Crystal, Space group, Case, observed, Theory, Remark, Result
RbY(TeO3)2, Pnma, on the r2SCAN structure, -, DD-RSH-CAM with spin-orbit coupling, -, calculated band gap 5.76 eV
Cs₂MgSn₃Se₈, "P2₁2₁2₁, No. 19", -, band gap = 1.92 eV (orthorhombic), PBE0, -, calculated band gap 3.16 eV
NaCl-type ytterbium monosulfide, -, on the r2SCAN structure, band gap = 1.0 eV (approximate value), mTASK, -, calculated band gap 0.00 eV
3R-cuprous ferrite, -, -, "highest zone-centre phonon = 692 cm⁻¹ (delafossite 3R rhombohedral, single crystal, 300 K, polarized micro-Raman)", vdW-DF3-opt2, without LO-TO splitting, highest zone-center phonon 672 cm⁻¹